Compound & Symmetry & Case & Theory & Remark & Result & measured \\
\hline
(010)-oriented CuPS surface & Pnma, orthorhombic & 7.1 Å thick film & HSE03 & doubtful: this k-mesh is coarse for a metal & ionization potential 5.50 eV & - \\
Hf5ZrC4N2 & C2/m & - & DFT (r2SCAN) & - & electronic DOS in a window of about ±0.4 eV centered on the Fermi energy 0.154 states/eV per atom; energy relative to the composition-weighted average of Zr$_3$C$_2$N and Hf$_3$C$_2$N in their P$\bar{3}$m1 forms 4.100 meV atom⁻¹ & - \\
BaPd$_2$Ag$_4$ & I4/mmm, tetragonal & - & hybrid DFT (HSE06) & - & electronic DOS in a window of about ±0.4 eV centered on the Fermi energy 0.238 states/eV per atom & - \\
CuAl$_7$ & Fm$\bar{3}$m, cubic & - & r2SCAN+SOC & doubtful: the k-mesh, or the interpolation on it, may be too coarse & electronic DOS in a window of about ±0.4 eV centered on the Fermi energy 0.322 states/eV per atom & - \\
Cr$_2$Pd$_9$Zn & P4/mmm, tetragonal & substitutional Ti on the Cr site (Ti$_\text{Cr}$), 1 out of 8 & DFT (r2SCAN) & not the ground state; doubtful: it includes the strain energy of another functional's geometry & substitution energy E$_{sub}$ -2.40 eV & - \\
ordered PbSe$_{0.375}$Te$_{0.625}$ & P2/m, monoclinic & substitutional Sb on the Te site (Sb$_\text{Te}$) (site 1 of 3), 1 out of 10 & DFT-LDA & doubtful & substitution energy E$_{sub}$ 1.11 eV & - \\
Ba$_2$LaRh & P4/nmm, tetragonal & - & DFT (PBEsol) & - & mean atomic volume 39.7 Å3/atom & - \\
Ra$_2$SrPtO$_6$ & Fm$\bar{3}$m, cubic & substitutional Lu on the Ra site (Lu$_\text{Ra}$), 1 out of 8 & BEEF-vdW & - & electronic DOS in a window of about ±0.4 eV centered on the Fermi energy 0.671 states/eV per atom & - \\
BaO & - & (10$\bar{1}$0)-oriented film, thickness: approx. 8 Å & PBEsol+SOC & - & electron affinity 1.11 eV & - \\
MgFe$_2$ & P6$_3$/mmc, hexagonal & - & hybrid DFT (HSE06) & - & net spin moment 1.75 μB per atom & - \\
NaMgCuF$_6$ & P312, trigonal & - & mBEEF & doubtful & hole conductivity effective mass (directional harmonic mean) 7.314 m0 & - \\
PbHf$_2$ZrO$_7$ & P2$_1$/m, monoclinic & - & r2SCAN50 & - & computed VBM–CBM gap 7.00 eV & - \\
(010)-oriented Nb$_5$Al surface & Cmmm, orthorhombic & 20.4 Å thick film & r2SCAN+SOC & - & electronic DOS in a window of about ±0.2 eV centered on the Fermi energy 0.957 states/eV per atom & - \\
MgMn$_2$Te$_4$ & I4$_1$/amd, tetragonal & neutral Mg-site vacancy (V$_\text{Mg}$), vs. pure elements, 28 atoms/cell & DFT (PBEsol) & - & ΔE$_f$ 1.27 eV & - \\
(11$\bar{2}$0)-oriented CaCuZnAl surface & R3m, rhombohedral & 8.5 Å thick film & BLYP & - & computed VBM–CBM gap 0.00 eV & - \\
(110)-oriented V$_2$CrCo surface & P4/mmm, tetragonal & 4.1 Å thick film & DFT (PBEsol) & - & electronic DOS in a window of about ±0.2 eV centered on the Fermi energy 1.210 states/eV per atom; largest atomic spin magnetic moment 0.000 μ_B & - \\
(110)-oriented IrCoGe$_2$ surface & Fm$\bar{3}$m, cubic & 4.2 Å thick film & optB86b-vdW+SOC & - & electronic DOS in a window of about ±0.2 eV centered on the Fermi energy 0.830 states/eV per atom; largest atomic spin magnetic moment 0.001 μ_B & - \\
Ba2CdB2O6 & - & (100) film, about 8 Å thick, with Pb for the outermost Ba & hybrid DFT (HSE06) & - & electron affinity 2.42 eV & - \\
(010)-oriented Ga$_2$SSe$_2$ surface & Cm, monoclinic & 11.3 Å thick film & optPBE-vdW & doubtful: it includes the strain energy of another functional's geometry & surface energy γ 0.40 J/m² & - \\
BaPdZn$_2$ & Cmcm, orthorhombic & - & DFT (PBEsol) & - & electronic DOS in a window of about ±0.2 eV centered on the Fermi energy 0.451 states/eV per atom & - \\
antifluorite Mg$_2$Ge & Fm$\bar{3}$m, cubic & - & WC & - & mean atomic volume 21.6 Å3/atom & - \\
KCuSe & P6$_3$/mmc, hexagonal & neutral Cu antisite on the Se site (Cu$_\text{Se}$), vs. pure elements, 24 atoms/cell & hybrid DFT (HSE06) & doubtful: it includes the strain energy of another functional's geometry & ΔE$_f$ 4.55 eV & - \\
Zn$_2$BiVO$_6$ & P$\bar{1}$, triclinic & substitutional Ti on the Bi site (Ti$_\text{Bi}$), 1 out of 4 & HISS & - & computed largest gap near E$_F$ 3.535 eV; computed E$_{LUMO}$ − E$_{HOMO}$ 3.535 eV; net μ$_{spin}$ per cell 1 μ_B; largest atomic spin magnetic moment 0.783 μ_B & undoped Zn2BiVO6 (P-1): band gap = 2.4 eV (powder, diffuse reflectance) \\
ordered Hf$_{0.5}$Ti$_{0.5}$VO$_4$ & Cmmm, orthorhombic & - & DFT (PBEsol) & - & bulk modulus B 232 GPa & - \\